First-principles data

monoclinic GeSi2 in Cm, neutral silicon-site vacancy (site 3 of 8), Si-rich environment, 24 atoms per supercell
functional: DFT-r2SCAN
remark: doubtful
formation energy: 2.8 eV

tetragonal LiRbSe in P4/nmm, lithium-site zinc, 1 out of 8
functional: DFT-r2SCAN
lattice constant a: 4.627 Å
lattice constant c: 7.568 Å
mean distance from the doped site to its 4 nearest neighbours: 2.720 Å
change in volume per atom: 1.857 %

ScAlN2 in P4/mmm, neutral N interstitial, 32-atom cell, from the pure elements
functional: PET-OMat-S+D3(BJ) (machine-learned potential)
formation energy: 1.3 eV

rhombohedral ordered Mg0.5Zn0.5Te in R3m, (11-20) face, 4.4 Å thick
functional: DFT-r2SCAN
mean distance to the nearest neighbour: 2.609 Å
distance between the film's outermost nuclei: 2.827 Å
shortest distance between two atoms: 2.566 Å

tetragonal ordered VCoSn0.5Si0.5 in P-4m2
functional: DFT-PBE
remark: doubtful
static dielectric constant: 49

monoclinic Lu4SO5 in C2
functional: DFT-r2SCAN
highest zone-centre vibration of the computed cell: 602.2 cm⁻¹
energy of mixing from Lu2S3 and Lu2O3 in the R-3c structure: 84.41 meV/atom

ZrGeO4 in I41/a, (001) surface, 5.3 Å film
functional: vdW-DF-cx
computed band gap: 3.7 eV

tetragonal GeO2 in P4_32_12, (100) face, 10.0 Å thick
functional: DFT-HSE06
electron affinity: 4.7 eV

hexagonal V3Nb2TaN6 in P-6m2
functional: revPBE
density of states within about 0.4 eV of the Fermi level: 0.188 states/eV per atom

rhombohedral BN, freestanding sheet, 4-layer-thick film
functional: LDA (VWN)
computed smallest direct gap: 4.073 eV
experiment: BN (hexagonal (h-BN), P63/mmc): smallest direct gap = 6.4 eV (film, 300 K, photocurrent spectroscopy)

tetragonal TiLaO3 in I4/mcm
functional: DFT-r2SCAN
volume: 12 Å³ per atom
experiment: TiLaO3 (Pm-3m): volume = 12.05 Å³/atom (diffraction)

MgCdTe2 in I-42d, (110) surface, 9.1 Å film
functional: DFT (LDA)
computed band gap: 1.9 eV

spinel MgSc2S4
functional: PET-OMAD-S (machine-learned potential)
volume: 21 Å³ per atom
experiment: volume = 21.43 Å³/atom (diffraction)

tetragonal NiCoSi4 in P4/nmm, (100) face, 3.8 Å thick
functional: DFT-PBE
density of states within about 0.2 eV of the Fermi level: 0.462 states/eV per atom

tetragonal TiLiO2 in P4/mmm, (110) face, 10.5 Å thick
functional: DFT-PBEsol
work function: 2.4 eV

trigonal Mg3SSeTe in P3m1, (11-20) face, 8.5 Å thick
functional: DFT-r2SCAN
ionization energy: 6.0 eV

monoclinic GeSi2O6 in C2, oxygen-site hydrogen (site 2 of 3), 16.7% H doping
functional: DFT (LDA)
computed widest gap near the Fermi level: 3.599 eV
computed gap between filled and empty levels: 0.257 eV

tetragonal Ag3Mg in I4/mmm, neutral silver-site vacancy (site 2 of 2), Ag-rich environment, 32 atoms per supercell
functional: DFT-PBEsol
formation energy: 1.0 eV

half-Heusler PtTiGe, germanium-site indium, 1 out of 8
functional: DFT-PBE
remark: doubtful
net spin moment of the cell: 0.395 μB
largest spin moment on one atom: 0.067 μB

monoclinic ordered Sn0.5Ge0.5S in Cm, (010) face, 4.0 Å thick
functional: vdW-DF2
electron affinity: 3.8 eV

orthorhombic ordered Hf0.5Ti0.5N in Pmmn
functional: DFT (LDA)
remark: doubtful: it includes the strain energy of another functional's geometry
formation energy: -2.3 eV per atom

hexagonal Mo2W2TaN5 in P-6m2, tungsten-site niobium, 1 out of 8
functional: DFT-PBE
substitution energy: -2.3 eV

monoclinic VHfO4 in P2_1/c, (001) face, 15.3 Å thick
functional: DFT-PBEsol
density of states within about 0.2 eV of the Fermi level: 0.401 states/eV per atom
spin polarisation near the Fermi level: 99.76 %
largest spin moment on one atom: 1.036 μB

trigonal Al2NP in P3m1, (11-20) face, 5.2 Å thick
functional: DFT-r2SCAN
ionization energy: 5.6 eV

monoclinic Sn3ZrS8 in C2/m
functional: SevenNet-l3i5+D3(BJ) (machine-learned potential)
lowest optical phonon at the zone centre (negative if imaginary): 42.61 cm⁻¹

TaNb2CN2 in P3m1, Sn substituting for Nb (next to 3 C and 3 N), 1 in 8
functional: revTPSS
density of states within about 0.4 eV of the Fermi level: 0.410 states/eV per atom

cubic PdSi in P2_13, silicon-site gallium, 1 out of 16
functional: revTPSS
density of states within about 0.4 eV of the Fermi level: 0.369 states/eV per atom

C54 TiSi2 in Fddd, (001) face, 10.6 Å thick
functional: DFT-PBEsol
work function: 3.8 eV
experiment: TiSi2 (Fddd): work function = 3.95 eV

trigonal WSSe in P-3m1, freestanding sheet, 3-layer-thick film
functional: HSE06@PBE
remark: doubtful
ionization energy: 5.2 eV

rhombohedral ordered In0.6Al0.4As0.2Sb0.8 in R3m, (11-20) face, 4.4 Å thick
functional: PBE+D3(BJ)
electron affinity: 3.6 eV

Ge3Si3N8 in P-6, In substituting for Ge, 1 in 6
functional: r²SCAN+rVV10
remark: doubtful: the moment doesn't fit the electron count, so bands are partly filled on this k-mesh
net spin moment of the cell: 0.833 μB
largest spin moment on one atom: 0.260 μB

RhAl3 in Pm-3m
functional: rSCAN
density of states within about 0.2 eV of the Fermi level: 0.284 states/eV per atom